Computed values

double perovskite cesium sodium iron chloride (Fm-3m) was studied in HSEsol, where its m_spin(Fe) equals 4.10 μ_B. Experimentally, it has an ordered moment of 3.4 μB (for Fe, 1.5 K, neutron powder diffraction).
Within HSEsol, inverse Heusler Fe2CoSi (F-43m) is found to have a m_spin(Fe) of 3.00 μ_B and a m_spin(Co) of 1.49 μ_B.
lawrencite (iron dichloride) was studied in HSEsol, where its m_spin(Fe) equals 3.59 μ_B. As measured, it has an ordered moment of 4.5 μB (rhombohedral, for Fe, neutron diffraction).
Within revPBE+D3, almandine (Fe3Al2Si3O12) (remark: D3 may have made this false) is found to have a m_spin(Fe) of 3.47 μ_B.
ferberite (FeWO4) (P2/c) was studied in vdW-DF2, where its m_spin(Fe) equals 3.33 μ_B. When FeWO4 (P2/c) is measured, the ordered moment is 4.75 μB (for Fe, 30 K, neutron powder diffraction).
Within PBE+D3, Fe2MnGa (Fm-3m) is found to have a m_spin(Fe) of 0.00 μ_B and a m_spin(Mn) of 2.23 μ_B.
rutile iron difluoride was studied in vdW-DF3-opt2, where its m_spin(Fe) equals 3.29 μ_B. When it is measured, the ordered moment is 3.93 μB (rutile, single crystal, for Fe, high-energy nonresonant magnetic x-ray diffraction).
Within r2SCAN+rVV10, berthierite (FeSb2S4) (Pnma) is found to have a m_spin(Fe) of 3.35 μ_B.